Computed values

When VRuCoSi3 in R3m, rhombohedral (pressure: 3 GPa) is calculated with rev-vdW-DF2, the volume is 14.0 Å³/atom.
When ordered Mg0.4Zn0.6S in Imm2, orthorhombic is calculated with PBEsol+U, the volume is 19.9 Å³/atom.
We ran r²SCANh on RbCs2As in Fm-3m, cubic and found that its volume is 42.0 Å³/atom.
When Rb2Cd2F4BrCl in I4mm is calculated with MACE-MPA-0+D3(BJ) (machine-learned potential), the volume is 24.4 Å³/atom.
When KNaTl2I4 in P2/m, monoclinic (+3% uniaxial strain parallel to [100]) is calculated with SevenNet-l3i5 (machine-learned potential), the volume is 43.1 Å³/atom.
We ran rVV10 on MoSSe in Cm and found that its volume is 19.9 Å³/atom.
When Co3V2O8 (cobalt(II) orthovanadate) in P-1, triclinic is calculated with HSE, the volume is 12.5 Å³/atom. In the lab, Co3V2O8 (Cmce) shows a volume of 11.07 Å³/atom (diffraction).
We ran r²SCAN on CdZnSe2 in R3m (-2% biaxial strain in the (0001) plane) and found that its volume is 25.1 Å³/atom.
We ran LDA+U on MgV2O2F8 in C2/m, monoclinic and found that its volume is 13.0 Å³/atom.
We ran HISS on β-zirconium monosilicide in Cmcm, orthorhombic and found that its volume is 17.3 Å³/atom. In experiments on ZrSi (Cmcm), the volume is 17.49 Å³/atom (diffraction).
When NaH3N3C3O3Cl in R3m (-2.25% biaxial strain in the (0001) plane) is calculated with r²SCAN+D4, the volume is 12.8 Å³/atom.
When defect zinc-blende Si3P4 ((110) biaxial strain, ε = -0.75%) is calculated with r²SCAN, the volume is 18.5 Å³/atom.
We ran r²SCAN+SOC on Cu2GeS2Te in Cm and found that its volume is 20.9 Å³/atom.
When Ga3B4P7 in I-4m2, tetragonal (pressure: 1.5 GPa) is calculated with r²SCAN, the volume is 14.9 Å³/atom.
When MoRu4Al3 in P4/mmm is calculated with SCAN, the volume is 13.5 Å³/atom.
When Mn2N (dimanganese nitride) in P63/mmc, hexagonal (pressure: 4 GPa) is calculated with PET-OMat-S (machine-learned potential), the volume is 8.7 Å³/atom.